First-principles data

crystal, space group, method, result, lab value
half-Heusler TiPtGe, F-43m, r2SCAN meta-GGA, theoretical bandgap 1.1 eV, -
V5PS3, #8, r2SCAN meta-GGA, density 4.93 g/cm3; energy relative to competing phases 164 meV/atom; cohesive energy of the solid 4.96 eV/atom; DOS at the Fermi level 0.48 per eV per atom, -
MgGeO3 (magnesium metagermanate), #161, HSE06 hybrid DFT, theoretical bandgap 4.7 eV, "MgGeO3 (Pbca): optical gap = 5.68 eV (polycrystal, 295 K, diffuse reflectance)"
BeGa2O4, #62, HSE06 hybrid DFT, theoretical bandgap 4.9 eV, -